Computed values

La2Co3 in Cmce was studied in DFT-PBEsol, where its net magnetic moment μ equals 0.34 Bohr magnetons per atom.
Within DFT-PBEsol, a neutral Na vacancy in rock-salt NaF in Fm-3m (32-atom cell) is found to have an average outward displacement of the defect's nearest neighbors of 0.126 angstrom and a largest displacement of a host atom of 0.126 angstrom.
AuCu2Sn (001) in Cmcm (d_slab = 6.6 Å) was studied in PBE+D3(BJ), where its calculated band gap E_g equals 0.00 eV.
Within DFT-PBE, YRe2SiC in Cmcm is found to have a unit-cell edge length a of 3.953 angstrom, a lattice parameter b of 10.90 angstrom, a lattice constant c of 7.273 angstrom, a ρ of 10.63 g/cc, a mean NN distance of 2.207 angstrom and a mean interatomic distance between silicon and its 6 nearest neighbouring atoms of 2.490 angstrom.
Within DFT-PBEsol, a neutral S vacancy (site 1 of 2) in a sheet of W4S3O5 (36-atom cell, from the pure elements) is found to have a formation enthalpy of 2.66 eV.
Within DFT (LDA), Co3NiSi8 in Pmmm is found to have a density of electronic states g(E) within roughly 0.4 eV on either side of the Fermi level of 0.251 states/eV per atom.
PtPdCo2 in Pmmm was studied in DFT-PBE, where its unit-cell edge length a equals 2.681 angstrom, its lattice parameter b equals 3.738 angstrom, its lattice constant c equals 5.365 angstrom, its ρ equals 12.95 g/cc, its mean NN distance equals 2.653 angstrom and its minimum distance between any two atoms equals 2.644 angstrom.
Within DFT-PBE, Cd substituting for Al (next to 4 As) in Al2PAs in R3m (1 in 16) (remark: doubtful: the moment doesn't fit the electron count, so bands are partly filled on this k-mesh) is found to have a total spin magnetic moment of the cell of 0.556 μB and a highest spin magnetic moment among all atomic sites of 0.067 μB.
CdInGaSe4 in I-4 was studied in DFT (r2SCAN), where its electron effective mass m* equals 0.15 m0.
Hf2ZrTiO8 in P1 was studied in DFT-PBEsol, where its calculated band gap E_g equals 3.16 eV.
H4CdZnO4 in P2/m was studied in HSE06+D3(BJ), where its calculated widest band gap in the vicinity of the Fermi level equals 3.769 eV and its calculated energy separation between the highest filled and lowest empty states equals 3.769 eV.
Si substituting for Ga (site 1 of 2) in defect chalcopyrite HgGa2S4 in I-4 (under +1% of biaxial strain in the (001) plane, 10% Si) was studied in DFT-PBEsol, where its unit-cell edge length a equals 5.566 angstrom, its lattice constant c equals 10.11 angstrom, its mean distance between the dopant and its 4 nearest neighbours equals 2.150 angstrom and its change in cell volume per atom equals -0.048 %.
As measured, HgS (F-43m) has a volume of 25.05 Å³/atom (diffraction). metacinnabar (HgS) was studied in PET-OMAD-S (machine-learned potential), where its cell volume per atom equals 25.3 Å3/atom.
As measured, ZnTe (cubic, F-43m) has an electron affinity of 3.53 eV (298 K). ZnTe (110) (d_slab = 8.7 Å) was studied in WC, where its EA equals 3.50 eV.
Mo2WSe3Te3 in Cm was studied in PET-OMat-S+D3(BJ) (machine-learned potential), where its cell volume per atom equals 21.8 Å3/atom.
Experiment gives undoped K2SiF6 (Fm-3m) an optical gap of 9.6 eV (powder, 7.3 K, exciton peak in synchrotron VUV luminescence excitation spectrum). Within HSEsol, the neutral point defect V(F) in cubic K2SiF6 (calculated in a cell of 36 atoms) is found to have a calculated widest band gap in the vicinity of the Fermi level of 5.779 eV, a calculated energy separation between the highest filled and lowest empty states of 2.737 eV, a total spin magnetic moment of the cell of 1 μB and a highest spin magnetic moment among all atomic sites of 0.094 μB.
Within SevenNet-l3i5 (machine-learned potential), the neutral point defect Ta(Nb) in Li2TaNbO6 in R3 (relative to the pure elements, supercell of 40 atoms) is found to have a formation enthalpy of -1.18 eV.
monoclinic Ga2S3 (010) in Cc (d_slab = 9.6 Å) was studied in DFT (LDA), where its ionization potential equals 6.15 eV.
TaNbW2Si8 in Cmm2 was studied in DFT-PBEsol, where its density of electronic states g(E) within roughly 0.4 eV on either side of the Fermi level equals 0.251 states/eV per atom, its G_VRH equals 171.9 GPa and its modulus of elasticity (Hill average) equals 405.0 GPa.
The point defect Sb(Sn) in SnGe6Si in P3m1 (on 1 of 4 sublattice sites) was studied in DFT (r2SCAN), where its substitutional energy equals 0.55 eV.
The neutral point defect V(Bi) in TlBiS2 in R-3m ((0001) biaxial strain ε = +1.5%, 28-atom cell, relative to the pure elements) was studied in DFT (r2SCAN) (remark: doubtful: it includes the strain energy of another functional's geometry), where its formation enthalpy equals 3.72 eV.
TiZr2NbO8 in Pmmm was studied in MACE-MPA-0 (machine-learned potential), where its cell volume per atom equals 12.4 Å3/atom.
Within PBE+D3(BJ), the neutral point defect V(Se) (site 1 of 7) in Ga8TeSe7 in P3m1 (calculated in a cell of 48 atoms) is found to have an average outward displacement of the defect's nearest neighbors of -0.337 angstrom and a largest displacement of a host atom of 0.339 angstrom.
A neutral In-on-As antisite in In2Ga2P3As in R3m (32-atom cell) was studied in DFT (r2SCAN) (remark: doubtful), where its total spin magnetic moment of the cell equals 0.223 μB and its highest spin magnetic moment among all atomic sites equals 0.040 μB.